ScCo3C in No. 221 / DFT (PBEsol) / volume per atom: 11 Å3/atom
TaZn2 in Fd-3m, -1% uniaxial strain along [111] / DFT (PBE) / volume per atom: 15 Å3/atom
TlGaF4 in No. 119 / DFT (PBE) / volume per atom: 19 Å3/atom
ordered Ga0.75Al0.25Sb in No. 1, Cm order with 42% unlike pairs / DFT (PBEsol) / volume per atom: 29 Å3/atom
cuprostibite (Cu2Sb) / DFT (PBE) / volume per atom: 17 Å3/atom [measured: volume = 16.28 Å³/atom (diffraction)]
Hf2NbTi2C5 in No. 160, -1.5% biaxial strain in the (0001) plane / MACE-MPA-0 (machine-learned potential) / volume per atom: 11 Å3/atom
Lu2Pt8GaSb in No. 160, at 10 GPa / DFT (PBEsol) / volume per atom: 17 Å3/atom
L12 PtNi3 in No. 221, at 6 GPa / DFT (PBE) / volume per atom: 12 Å3/atom
Cr4MoN5 in No. 187 / PET-OMat-S (machine-learned potential) / volume per atom: 9 Å3/atom
Ti6O in No. 162 / CHGNet 0.3.0 (machine-learned potential) / volume per atom: 16 Å3/atom [measured: volume = 15.43 Å³/atom (diffraction)]
LaYTa2O8 in No. 3, +1% uniaxial strain along [010] / PET-OMAD-S (machine-learned potential) / volume per atom: 13 Å3/atom
fcc Ti / PET-OMat-S (machine-learned potential) / volume per atom: 17 Å3/atom [measured: Ti (P63/mmc): volume = 17.64 Å³/atom (diffraction)]
CdO in No. 216 / DFT (r2SCAN) / volume per atom: 17 Å3/atom [measured: CdO (Fm-3m): volume = 12.95 Å³/atom (diffraction)]
Hf3ZrNb2N6 in P-3m1 / WC / volume per atom: 11 Å3/atom
PtNiSi2 in Pmn21, at 12 GPa / PET-OMat-S (machine-learned potential) / volume per atom: 13 Å3/atom
HfSnSSe3 in P3m1, -3% biaxial strain in the (0001) plane / PBE+D3(BJ) / volume per atom: 23 Å3/atom
ordered CeCl1.5Br1.5 in No. 6, -3.6% uniaxial strain along [010] / DFT (PBE) / volume per atom: 29 Å3/atom
CuGaOTe in No. 156, at 4.5 GPa / DFT (PBE) / volume per atom: 18 Å3/atom
CrHf4NbN6 in No. 164 / PET-OMat-S (machine-learned potential) / volume per atom: 11 Å3/atom
Pb2SiC in No. 8 / MACE-MPA-0 (machine-learned potential) / volume per atom: 25 Å3/atom
Ti2WNiSi4 in No. 6, -1% biaxial strain in the (100) plane / MACE-MPA-0 (machine-learned potential) / volume per atom: 14 Å3/atom
Fe5Co2Pd3 in No. 123 / EAM (force field) / volume per atom: 13 Å3/atom
B1 AgCl / DFT-LDA / volume per atom: 19 Å3/atom [measured: volume = 21.33 Å³/atom (diffraction)]
TiS2 in No. 164, -1.5% biaxial strain in the (0001) plane / DFT-LDA / volume per atom: 17 Å3/atom [measured: unstrained TiS2 (P-3m1): volume = 19.14 Å³/atom (diffraction)]